DFT results

Formula  Symmetry  System  Functional  Remark  Result  measured
hexagonal GaN  -  phosphorus substituting for nitrogen (PN), sublattice concentration 1/18  HSE06@PBE  -  calculated largest energy gap near the Fermi level 2.425 eV; calculated occupied-unoccupied gap 2.425 eV  undoped GaN (wurtzite, P63mc): band gap 3.5 eV
tetradymite-type Sb2SeTe2  R-3m  2D slab, 2-layer stack  PBE+D3(BJ)  -  mean nearest-neighbour distance 2.984 Å; thickness between the outermost atoms 16.87 Å; average spacing between adjacent layers 9.820 Å  -
InHClF  Pmmm  -  PET-MAD-S 1.6 (machine-learned potential)  -  volume 20 A^3/atom  -
zinc-blende GaP  F-43m  (110) surface plane, slab thickness = 15.4 Å  PBEsol  -  IP 5.3 eV  ionisation energy 6.01 eV ((110) face)
Cu2SnBi  P-6m2  indium substituting for tin (InSn), sublattice concentration 1/8  PET-MAD-S 1.6 (machine-learned potential)  -  substitution energy E_sub -0.1 eV  -
TaNb3N4  Imm2  -  PBEsol  -  density of states within about 0.2 eV of the Fermi energy 0.198 states/eV per atom  -
Zr3PtSe8  -  2D slab  PBEsol  -  heat of formation -1.0 eV/atom  -
RbHgF3  Pm-3m  -  RPBE  -  calculated band-gap energy 1.2 eV  -
In4TeSe2S  P3m1  P substituting for S, 1 in 4  LDA  doubtful: the moment doesn't fit the electron count, so bands are partly filled on this k-mesh  net magnetic moment of the simulation cell (spin only) 0.551 μ_B; largest atomic spin magnetic moment 0.100 μ_B  -
MgAgAs-type LuNiSb  -  (110) surface plane, slab thickness = 8.7 Å  PBEsol  -  electron work function 3.7 eV  -
Si2CGe  Cm  -  PBE  doubtful: it includes the strain energy of another functional's geometry  heat of formation 0.3 eV/atom  -
TiSnSiO6  P1  -  PBEsol  -  electron effective mass 1.05 m0  -